DFT results

LDA gives Cu4Si [I4/m, no. 87] (ε_[001] = +2.25%, uniaxial) (remark: without LO-TO splitting) a top optical phonon of 313 cm⁻¹. MACE-MPA-0 (machine-learned potential) gives B20 CrSi (remark: without LO-TO splitting) a top optical phonon of 414 cm⁻¹. PET-OMAD-S (machine-learned potential) predicts that LaAuZn3 [I4mm, no. 107] (remark: without LO-TO splitting) has a top optical phonon of 187 cm⁻¹. PBEsol gives In5Ge [Cmmm, no. 65] (remark: without LO-TO splitting) a top optical phonon of 120 cm⁻¹. PBEsol gives CdGa4P4Se [R3m, no. 160] (remark: without LO-TO splitting) a top optical phonon of 367 cm⁻¹. r²SCAN predicts that Y2Hf2O7 [C2/m] (remark: without LO-TO splitting) has a top optical phonon of 857 cm⁻¹. HSE06 gives InYScAl [F-43m, no. 216] (remark: without LO-TO splitting) a top optical phonon of 231 cm⁻¹. r²SCAN predicts that Cu3SbS4 [P-43m, no. 215] (remark: without LO-TO splitting) has a top optical phonon of 304 cm⁻¹. When Cu3SbS4 (I-42m) is measured, the highest zone-centre phonon is 340 cm⁻¹ (nanostructure, micro-Raman). PBEsol predicts that TiMo5Sb2 [P-4m2, no. 115] (remark: without LO-TO splitting) has a top optical phonon of 292 cm⁻¹. PBEsol predicts that CoNiGeSi3 [R3m, no. 160] (remark: without LO-TO splitting) has a top optical phonon of 374 cm⁻¹. PBEsol gives hexagonal LiIO3 ((0001) in-plane biaxial strain of +1.6%) (remark: without LO-TO splitting) a top optical phonon of 775 cm⁻¹. In experiments on unstrained LiIO3 (P63), the highest zone-centre phonon is 848 cm⁻¹ (single crystal, E1 polar mode, Raman). PBEsol+D3 predicts that beta-HgS (ε_[001] = +1%, uniaxial) (remark: doubtful: the differences between the cells may be largely numerical noise or rounding; without LO-TO splitting) has a top optical phonon of 221 cm⁻¹. In the lab, HgS (F-43m) shows a highest zone-centre phonon of 177 cm⁻¹ (film, optical spectra).